DFT results

Task: estimate the EAM (force field) result for Pd4Al3 (Immm) (remark: doubtful: it relaxed to a cell whose proportions differ from the given one's by over 8%).
Answer: volume 15.5 Å³/atom

Q: What does PET-OMat-S (machine-learned potential) give for AlGaTe3 (Cc) (+2% biaxial strain in the (100) plane)?
A: The volume is 34.4 Å³/atom.

Task: estimate the DFT (r2SCAN) result for CsH2I (Pmmn).
Answer: volume 31.7 Å³/atom

Q: What does SevenNet-0 (machine-learned potential) give for Cd4Hg2S3TeSe2 (Cm) (-2.4% biaxial strain in the (001) plane)?
A: The volume is 28.5 Å³/atom.

Q: What does DFT (LDA) give for CaMg2Sb2 (P-3m1) (+1% biaxial strain in the (0001) plane)?
A: The volume is 27.0 Å³/atom.
In experiments on unstrained CaMg2Sb2 (P-3m1), the volume is 28.51 Å³/atom (diffraction).

Q: What does DFT (r2SCAN) give for Zr3Pt2 (P-3m1)?
A: The volume is 21.6 Å³/atom.

Task: estimate the DFT (r2SCAN) result for Ba2IrO4 (I4/mmm) (+1% biaxial strain in the (110) plane).
Answer: volume 15.5 Å³/atom

Q: What does DFT (r2SCAN) give for Ca2Mg2Ag3AuZn2 (C2)?
A: The volume is 21.3 Å³/atom.

Task: estimate the hybrid DFT (HSE06) result for Zr6Ta3Ir2Rh (Cmmm) (+1.5% biaxial strain in the (100) plane).
Answer: volume 19.2 Å³/atom

Task: estimate the DFT (r2SCAN) result for Sn3GeC2Pb2 (R3m).
Answer: volume 24.4 Å³/atom

Q: What does DFT (r2SCAN) give for GaAl3As2Sb2 (P-4m2)?
A: The volume is 25.9 Å³/atom.

Q: What does vdW-DF3-opt2 give for Pt4GeSi (P4mm)?
A: The volume is 15.5 Å³/atom.

Q: What does r2SCAN+rVV10 give for Na2TeBr3Cl3 (Cm)?
A: The volume is 29.5 Å³/atom.

Task: estimate the MACE-MPA-0 (machine-learned potential) result for Tl3NbO4 (Imm2) (at 6 GPa).
Answer: volume 18.9 Å³/atom

Q: What does PBEsol+U give for NaInO2 (R-3m)?
A: The volume is 12.6 Å³/atom.

Q: What does DFT (r2SCAN) give for KHBr2 (R-3m)?
A: The volume is 36.4 Å³/atom.

Task: estimate the MACE-MPA-0 (machine-learned potential) result for VRu2Zn (P4/mmm).
Answer: volume 13.7 Å³/atom

Task: estimate the DFT-PBEsol result for CuBOSe (Cc) (at 6 GPa).
Answer: volume 11.8 Å³/atom

Q: What does mBEEF give for Zr3PdAl3Ge2 (P-62m)?
A: The volume is 17.3 Å³/atom.

Task: estimate the PET-MAD-S 1.6+D3(BJ) (machine-learned potential) result for HfSn2S5Se (Cm) (-1.5% uniaxial strain along [001]).
Answer: volume 23.2 Å³/atom

Task: estimate the DFT (r2SCAN) result for Cd5HgSe3Te3 (P3m1).
Answer: volume 32.1 Å³/atom

Task: estimate the PET-OMat-S (machine-learned potential) result for Ta2Se3 (P21/m) (-1% biaxial strain in the (010) plane).
Answer: volume 20.2 Å³/atom

Q: What does r2SCAN+D4+SOC give for Be3Cd3SeTe5 (P3m1)?
A: The volume is 27.4 Å³/atom.

Task: estimate the r2SCAN+SOC result for VTiGe4 (C2/m).
Answer: volume 15.3 Å³/atom

Q: What does EAM (force field) give for Co3Cu (I4/mmm)?
A: The volume is 11.3 Å³/atom.

Q: What does r2SCAN+SOC give for LaInAl3 (I4mm)?
A: The volume is 22.7 Å³/atom.

Q: What does DFT (r2SCAN) give for Mg2ZrTiN4 (P2/m)?
A: The volume is 10.6 Å³/atom.

Q: What does DFT-PBEsol give for NbPd2 (Fmmm)?
A: The volume is 15.6 Å³/atom.

Q: What does DFT (r2SCAN) give for B5N2P2As (I-4m2)?
A: The volume is 9.6 Å³/atom.

Task: estimate the DFT (LDA) result for NaSr2LaTe4 (P2/m).
Answer: volume 33.5 Å³/atom

Q: What does PET-MAD-S 1.6 (machine-learned potential) give for Cs2NaIrF6 (Fm-3m)?
A: The volume is 16.7 Å³/atom.

Task: estimate the Stillinger-Weber (force field) result for Cd2Hg3S5 (R3m).
Answer: volume 25.0 Å³/atom